First-principles data

r²SCANh run on Cs2PbO2 (P-1) finished: calculated least direct gap = 2.71 eV, calculated band gap with spin-orbit coupling = 2.70 eV, density = 5.84 g/cm³, energy above competing phases = -16 meV/atom
time-dependent r²SCAN run on Ca3Al2P4 (C2/c) finished: main peak of electron energy loss by TDDFT = 15.8 eV
r²SCAN, with independent particles run on TiTe5 (Cmcm, no. 63) finished: film's extinction coefficient k at 365 nm = 2.49, film's refractive index n at 365 nm = 2.44
r²SCAN+U run on KGdCuO3 (Immm, no. 71) finished: density = 5.80 g/cm³, energy above competing phases = 125 meV/atom
r²SCAN's bands fitted to HSE06's (with spin-orbit coupling) run on PbSnO3 (R-3, no. 148) finished: band gap of the bands used, in HSE06 with spin-orbit coupling = 2.04 eV
DFT (r2SCAN) run on ScTe5 (P-1), (010) surface finished: ionization potential = 5.20 eV
DFT (r2SCAN) run on Heusler Rh2MnPb finished: largest atomic moment = 4.08 μB, magnetisation = 0.91 T, size of the spin polarisation at Fermi level = 59 %, lead of parallel spins over the best other order = 119 meV per magnetic atom [measured: saturation moment per atom 1.03 μB (saturation magnetisation)]
DFT (r2SCAN) run on Zr2NiCu (P21/m), (10-1) surface, no spin finished: surface energy = 1.59 J/m²
DFT (r2SCAN) run on Ca2IrO4 (P-62m, no. 189) (remark: only rough, in a semimetal) finished: ratio of the second-greatest to the greatest of the three principal plasma energies = 0.27
r²SCAN+rVV10 run on Ho2O2(SO4) (C2/c) finished: shear modulus = 59 GPa, Young's modulus = 156 GPa
r²SCAN with independent particles and HSE06's gap, at 589 nm run on dolomite-type MgSn(BO3)2 finished: birefringence at 589 nm, if that lies below the direct gap = 0.083, refractive index at 589 nm, if that lies below the direct gap = 1.76
DFT (r2SCAN) run on SmCu2Si2 (I4/mmm) (remark: 4f moments left out) finished: net moment = 0.00 μB per atom
DFT (r2SCAN) run on Ba4BiO6 (R-3c, no. 167) (remark: the magnetic order is undecided) finished: largest atomic moment = 0.13 μB, magnetisation = 0.05 T, size of the spin polarisation at Fermi level = 48 %
r²SCAN+rVV10 run on K2VS2F (P-3m1, no. 164) finished: shear modulus = 30 GPa, Young's modulus = 75 GPa
DFT (r2SCAN) run on BaAl12O19 (P63mc, no. 186) finished: shear modulus = 128 GPa, Young's modulus = 318 GPa
phonons at Γ and the response to a field (r²SCAN+rVV10) run on LiGaTeS (Pna21, no. 33), temperature: 600, bands: hse06, carriers: electrons, doping: 19 finished: static permittivity, as AMSET was given it = 8.7, polar phonon's effective energy = 37 meV
DFT (r2SCAN) run on Ti2Ge3Si (Pmma) finished: phonon-limited resistivity at 300 K along the best direction = 17.16 μΩ cm
r²SCAN+U run on CuPtF6 (P-1, no. 2) finished: calculated band gap = 1.58 eV
DFT (r2SCAN) run on Np2Ni3Si5 (Ibam, no. 72) finished: net moment = 0.00 μB per atom
DFT (r2SCAN) run on Zn3MnS4 (I-42m) finished: energy of formation = -1.00 eV per atom
r²SCAN, for the best-conducting or the mean polarisation run on La3Cu2Ge4 (P-62m, no. 189) (remark: above a zero of ε1 at 0.56 eV that is too damped to count) finished: energy of the lowest plasmon for the best-conducting or the mean polarisation = 13.46 eV
r²SCAN, intrinsic part, bands filled at 300 K run on Sc4Ir2In5 (P2/m, no. 10) finished: spin Hall conductivity in r2SCAN with the spin along its own flow = 322 ħ/e S/cm, spin Hall conductivity in r2SCAN = 35 ħ/e S/cm
DFT (r2SCAN) run on ZrPd6Zn (P4/mmm) finished: volume = 15.3 Å³ per atom
r²SCAN+U run on Na2Mn3O7 (P-1, no. 2) finished: free path beyond which half of the heat is carried at 300 K by the Boltzmann equation in r2SCAN+U = 51.6 nm, share of the heat-carrying phonons' scattering that is by four-phonon collisions at 300 K by the Boltzmann equation in r2SCAN+U = 7.0 %